Formula; Symmetry; System; experimental value; Theory; Result
Sn₂K₂Se₅O; P1; -; -; GW (G0W0@PBE); calculated smallest direct gap 2.553 eV
cubic BAs; F4̄3m; -; smallest direct gap = 4.12 eV (zinc blende, 300 K, spectroscopic ellipsometry); evGW0@r2SCAN; calculated smallest direct gap 4.325 eV
GaAl4As3P2; R3m; -; -; PBEsol+D3(BJ); calculated smallest direct gap 1.401 eV
Ti₂ZrO₆; Cm; at 7.5 GPa; -; DD-RSH-CAM; calculated smallest direct gap 6.007 eV
CuKCl₂; I4̄2d; +1.5% biaxial strain in the (001) plane, other dimensions held; -; DD-RSH-CAM; calculated smallest direct gap 5.240 eV
In₄S₂Te₃Se; P1; -2% biaxial strain in the (010) plane; -; WC; calculated smallest direct gap 0.882 eV
ordered Cs₀.₅Rb₁.₅S; P4̄m2; -; -; r²SCAN; calculated smallest direct gap 2.325 eV
NaPSe₂; R3̄m; on the lattice of NaAsSe2; -; HSE; calculated smallest direct gap 1.552 eV
AlScCu₂S₃Se; P1; -; -; HSE; "calculated smallest direct gap 2.808 eV; hole mass (harmonic mean over directions) 1.376 m_e"
CsO4I; F-43m; -; -; HSE; calculated smallest direct gap 4.771 eV
chalcopyrite SnCdP₂; -; +3% shear strain between [110] and [001]; SnCdP2 (chalcopyrite, I-42d): band gap = 1.16 eV (300 K, direct, undoped); HISS; "calculated smallest direct gap 1.588 eV; energy relative to the unstrained cell 3.437 meV/atom; shear stress 1.466 GPa"
Al₃InP₂As₂; Amm2; +1.2% uniaxial strain along [100]; -; HSE; calculated smallest direct gap 1.998 eV